Compound  Symmetry  System  Method  Remark  Result  experiment
SrScAgTe3  P21/m  (100) surface, 16.2 Å film  MS2  doubtful: it includes the strain energy of another functional's geometry  surface energy γ 0.61 J/m2  -
ZrTiNi2Ge4  P4mm  As substituting for Ge (site 1 of 3), 1 in 16  r2SCAN+rVV10  -  DOS near EF (about ±0.4 eV) 0.652 states/eV per atom  -
Rh₃ScY₂  P4/mmm  Cd(Sc), site fraction 1/4  DFT (r2SCAN)  -  unit-cell parameter a 3.342 angstrom; lattice parameter c 10.07 angstrom; average distance from the dopant site to its 8 nearest neighbors 2.872 angstrom; ΔV_atom/V_atom -0.359 %  -
Ti3Se4  P63/m  C substituting for Se (6-fold site), 1 in 16  DFT (LDA)  doubtful: it includes the strain energy of another functional's geometry  substitution energy E_sub 2.55 eV  -
HfSSe₃Ti  Pm  atomically thin sheet, 2-layer  HSE06+D3(BJ)  doubtful  computed bandgap 0.64 eV  -
AsAuSn(100)  C2  film thickness 16.7 Å  LAK  -  workfunction 4.91 eV  -
GaP₃Se₄Y₈  R3̄m  -  SOGGA  -  DOS near EF (about ±0.4 eV) 0.307 states/eV per atom  -
Ti2Fe3Sb2  R3m  (11-20) surface, 6.3 Å film  DFT (r2SCAN)  -  mean nearest-neighbour distance 2.475 angstrom; slab thickness between the outermost nuclei 4.567 angstrom; minimum distance between any two atoms 2.289 angstrom  -
PdNi2Sn4  C2/m  -  r2SCAN+rVV10  -  DOS near EF (about ±0.2 eV) 0.362 states/eV per atom  -
Cd₂PbRb₄Sn  Amm2  -  MACE-MPA-0 (machine-learned potential)  -  V/N 43.7 Å³/atom  -
MgY2Au  -  (110) film, about 8 Å thick, with Cu for the outermost Au  v2-sregTM  doubtful  DOS near EF (about ±0.2 eV) 1.043 states/eV per atom  -
B₆Co₄O₁₃  I4̄3m  neutral Cuᵢ, calculated in a cell of 46 atoms  PBEsol+SOC  not the ground state  net μ_spin per cell 22.97 μB; highest spin magnetic moment among all atomic sites 2.552 μB; max. abs. orbital moment on a single atom 0.199 μB  -
Co₂NiRh(112̄0)  P3m1  film thickness 7.7 Å  DFT (PBEsol)  -  DOS near EF (about ±0.2 eV) 1.333 states/eV per atom; spin polarisation of the electronic states near the Fermi level -52.78 %; highest spin magnetic moment among all atomic sites 1.983 μB  -
Ag₃FrS₂  P3̄m1  -  DFT (PBEsol)  -  optical absorption threshold at 10 per micron 2.403 eV; optical reflectivity at a wavelength of 589 nm 23.31 %; optical constant n at 589 nm 2.866; extinction coefficient at 589 nm 0.031; optical constant n at 193 nm 1.531; extinction coefficient at 193 nm 0.809  -
Sb₂SnTe₄  R3̄m  Mo(Sn), site fraction 1/4  SevenNet-l3i5 (machine-learned potential)  doubtful: it includes the strain energy of another functional's geometry  substitution energy E_sub 0.96 eV  -
ordered In₀.₄Al₀.₆Sb  Imm2  -  DFT (r2SCAN)  -  harmonic average of the effective mass of holes over crystal directions 0.295 m₀  -
Ag₂Bi₂CaPb  Cm  -  DFT (PBEsol)  doubtful: the cell and its end members may not have kept one structure  mixing enthalpy with respect to P63mc CaAgBi and P63mc PbAgBi 10.00 meV atom⁻¹  -
Zr2Cu2P3  P-1  neutral P interstitial, 28-atom cell, from the pure elements  MS-PBEl  doubtful: it includes the strain energy of another functional's geometry  defect formation energy 2.58 eV  -
O₆WY₂  P4₂/mnm  -  DFT (r2SCAN)  -  computed maximum bandgap in the neighbourhood of the Fermi energy 3.059 eV; computed E_gap (HOMO-LUMO) 3.059 eV  -
Fe₂Ir(100)  C2/m  film thickness 4.2 Å  hybrid DFT (HSE06)  -  magnetic moment per atom 2.58 μB per atom  -
clinopyroxene GeMgO₃  C2/c  Au(Mg) (site 2 of 2), with 12.5% gold  hybrid DFT (HSE06)  -  computed maximum bandgap in the neighbourhood of the Fermi energy 2.105 eV; computed E_gap (HOMO-LUMO) 2.105 eV; net μ_spin per cell 1 μB; highest spin magnetic moment among all atomic sites 0.554 μB  undoped GeMgO3 (Pbca): optical gap = 5.68 eV (polycrystal, 295 K, diffuse reflectance)
Cu₄GaInScTi  P4/mmm  -  DFT (LDA)  -  DOS near EF (about ±0.4 eV) 0.661 states/eV per atom  -
CSiTi₃  -  (001) slab, slab thickness of about 12 Å, indexed in the ordered cell, Ti atoms nearest the surface replaced with Ta  BEEF-vdW  -  DOS near EF (about ±0.2 eV) 0.643 states/eV per atom  -
Ge₂Hf₃Pd₄Si₂  C2/m  Ta(Hf) (13-fold site), site fraction 1/9  SCAN+rVV10  -  DOS near EF (about ±0.4 eV) 0.349 states/eV per atom  -